DFT results

formula; symmetry; system; expt.; theory; remark; result
ordered CdS0.75Se0.25; No. 115; neutral selenium-site vacancy (V_{Se}), supercell of 32 atoms; -; evGW0@r2SCAN; -; "computed largest energy gap near the Fermi level 2.228 eV; computed energy separation between the highest filled and lowest empty states 2.228 eV"
Na2In2GeSe6; Cc; Sb substituting for Ge, 1 in 4; undoped Na2In2GeSe6 (monoclinic, Cc): band gap 2.47 eV; r²SCAN; -; "computed largest energy gap near the Fermi level 0.950 eV; computed energy separation between the highest filled and lowest empty states 0.000 eV"
AcCsS2; No. 160; neutral sulfur-site vacancy (V_{S}) (site 2 of 2), supercell of 28 atoms; -; HSE06; -; "computed largest energy gap near the Fermi level 2.970 eV; computed energy separation between the highest filled and lowest empty states 0.669 eV; net spin magnetization integrated over the cell 0.000 μ_B; largest single-site spin moment (m_max) 0.005 μ_B"
ordered CuGa0.5Al0.5Te2; No. 121; -; CuGa0.5Al0.5Te2 (alloy, I-42d): band gap 1.42 eV (nanostructure); SCAN+rVV10; -; "computed largest energy gap near the Fermi level 0.372 eV; computed energy separation between the highest filled and lowest empty states 0.372 eV"
ordered Cs2.5K0.5Bi; No. 187; sodium-on-potassium substitution (Na_{K}), on 1 of 4 sublattice sites; -; PBE0; -; "computed largest energy gap near the Fermi level 0.815 eV; computed energy separation between the highest filled and lowest empty states 0.815 eV"
ordered Cd0.25Hg0.5Zn0.25Te; No. 115; -; -; GW (G0W0@r2SCAN); -; "computed largest energy gap near the Fermi level 0.632 eV; computed energy separation between the highest filled and lowest empty states 0.632 eV"
Na2AgSbBr6; R3; I substituting for Br (site 1 of 2), 1 in 24; -; HSE06; -; "computed largest energy gap near the Fermi level 2.635 eV; computed energy separation between the highest filled and lowest empty states 2.635 eV"
Sr2CeO4; Pbam; Pb substituting for Sr, 1 in 8; -; HSE06; -; "computed largest energy gap near the Fermi level 3.578 eV; computed energy separation between the highest filled and lowest empty states 3.578 eV"
Sr2CoTeO6; P21/c; Fe substituting for Co, 1 in 4; -; HSE06; doubtful; computed largest energy gap near the Fermi level 1.569 eV
ordered Si0.5Ge0.5; No. 115; antimony-on-germanium substitution (Sb_{Ge}) (next to 4 Si), on 1 of 32 sublattice sites; Si0.5Ge0.5 (alloy, amorphous): optical gap 1.45 eV (film, hydrogenated a-Si,Ge:H, about 50 at.% Ge, glow discharge, Tauc plot); WC; -; "computed largest energy gap near the Fermi level 0.261 eV; computed energy separation between the highest filled and lowest empty states 0.000 eV"
thortveitite-type Sc2Ge2O7; C2/m; Cu substituting for Ge, 25% Cu; -; DD-r2SCANH; -; "computed largest energy gap near the Fermi level 3.834 eV; computed energy separation between the highest filled and lowest empty states 3.046 eV; net spin magnetization integrated over the cell 3 μ_B; largest single-site spin moment (m_max) 1.173 μ_B"
KMgH9C2O10; No. 2; neutral interstitial hydrogen (H_{i}), supercell of 46 atoms; -; HSE06; -; "computed largest energy gap near the Fermi level 5.000 eV; computed energy separation between the highest filled and lowest empty states 5.000 eV; net spin magnetization integrated over the cell 1 μ_B; largest single-site spin moment (m_max) 0.696 μ_B"
Tl2ZrBr6; R-3; Nb substituting for Zr, 1 in 4; -; PBEsol+SOC; -; "computed largest energy gap near the Fermi level 1.589 eV; computed energy separation between the highest filled and lowest empty states 0.000 eV"
As2Cd2Sr; No. 164; lithium-on-cadmium substitution (Li_{Cd}), on 1 of 12 sublattice sites; -; r²SCAN; -; "computed largest energy gap near the Fermi level 0.735 eV; computed energy separation between the highest filled and lowest empty states 0.000 eV"
Cs3PS3; No. 160; neutral lithium interstitial defect (Li_{i}), supercell of 56 atoms; -; r2SCANh; -; "computed largest energy gap near the Fermi level 1.820 eV; computed energy separation between the highest filled and lowest empty states 1.820 eV; net spin magnetization integrated over the cell 1 μ_B; largest single-site spin moment (m_max) 0.316 μ_B"
ordered Mg0.125Cd0.75Zn0.125Se; No. 119; antimony-on-selenium substitution (Sb_{Se}) (next to 3 Cd and 1 Mg), on 1 of 16 sublattice sites; -; HSE06; doubtful; "computed largest energy gap near the Fermi level 0.323 eV; net spin magnetization integrated over the cell 1 μ_B; largest single-site spin moment (m_max) 0.403 μ_B"
F6LiOs; No. 148; chlorine-on-fluorine substitution (Cl_{F}), doped with 4.17% chlorine; -; B1WC; -; "computed largest energy gap near the Fermi level 2.639 eV; computed energy separation between the highest filled and lowest empty states 2.639 eV; net spin magnetization integrated over the cell 12 μ_B; largest single-site spin moment (m_max) 2.267 μ_B"
BaNiO2; No. 63; silicon-on-nickel substitution (Si_{Ni}), on 1 of 8 sublattice sites; -; HSE12s; -; "computed largest energy gap near the Fermi level 2.559 eV; computed energy separation between the highest filled and lowest empty states 2.559 eV; net spin magnetization integrated over the cell 2 μ_B; largest single-site spin moment (m_max) 1.224 μ_B"
silicon dioxide; No. 1; niobium-on-silicon substitution (Nb_{Si}) (site 2 of 4), doped with 12.5% niobium; undoped SiO2 (amorphous, fused silica): band gap 9.0 eV (298 K); DD-RSH-CAM; doubtful; computed largest energy gap near the Fermi level 6.820 eV
AlRbS2; No. 40; -; -; HSE06; -; "computed largest energy gap near the Fermi level 4.282 eV; computed energy separation between the highest filled and lowest empty states 4.282 eV"
Ag2BGaSe4; No. 82; mercury-on-gallium substitution (Hg_{Ga}), on 1 of 4 sublattice sites; -; r²SCAN; -; "computed largest energy gap near the Fermi level 1.168 eV; computed energy separation between the highest filled and lowest empty states 0.000 eV"
ordered In0.5Ga0.5Se0.75Te0.25; No. 6; -; -; LC-ωPBE+SOC; -; "computed largest energy gap near the Fermi level 5.263 eV; computed energy separation between the highest filled and lowest empty states 5.263 eV"
ordered Ge0.9375Si0.0625; No. 8; -; -; HISS; -; "computed largest energy gap near the Fermi level 0.985 eV; computed energy separation between the highest filled and lowest empty states 0.985 eV"
CuPN2; I-42d; Rh substituting for P, 6.25% Rh; -; DSH; doubtful; computed largest energy gap near the Fermi level 2.291 eV